DFT results

formula & space group & system & functional & remark & bulk modulus B$_0$ [GPa] & measured \\
\hline
yttrium gallium oxide Y$_6$Ga$_2$O & No. 225 & - & PBEsol & - & 68 & - \\
Cd1 Ga1 Sb1 Se1 & No. 160 & - & r²SCAN & - & 52 & - \\
La2ZnSi & P4/mmm & - & SevenNet-0 (machine-learned potential) & - & 50 & - \\
Li3AgY4Se8 & P-3m1 & - & r²SCAN & - & 47 & - \\
intermetallic BaIr$_2$Ga$_5$ & No. 71 & - & SevenNet-0 (machine-learned potential) & - & 52 & - \\
Pd1 S1 Si1 & No. 29 & - & PET-MAD-S 1.6 (machine-learned potential) & - & 120 & - \\
intermetallic Cr$_5$Au$_3$ & No. 123 & - & PBEsol & doubtful & 148 & - \\
magnesium tin telluride MgSn$_4$Te$_5$ & No. 87 & - & r²SCAN & - & 44 & - \\
Pb2 S1 Se2 Sn1 & No. 44 & - & PBEsol & - & 55 & - \\
Li2 S2 Si1 Te2 Zn1 & No. 5 & - & PET-OMat-S (machine-learned potential) & - & 36 & - \\
Ba2 Bi4 Ca1 Cu4 Sr1 & No. 12 & - & PBEsol & - & 46 & - \\
zinc nickel bromide ZnNi$_2$Br$_6$ & No. 162 & - & r2SCAN+rVV10 & - & 27 & - \\
CsCl-type AgLa & No. 221 & - & PBEsol & - & 57 & bulk modulus = 48.9 GPa (270 K, from measured elastic constants) \\
intermetallic Pt$_2$Cu$_3$Ag$_2$ & No. 160 & - & EAM (force field) & - & 151 & - \\
Al3 As1 In1 N3 & No. 8 & lattice fixed to that of InAl$_3$N$_3$P & PBEsol & - & 87 & - \\
Ag1 O2 Rb5 Te1 & No. 123 & lattice fixed to that of Cs$_5$AgO$_2$Te & r²SCAN & - & 10 & - \\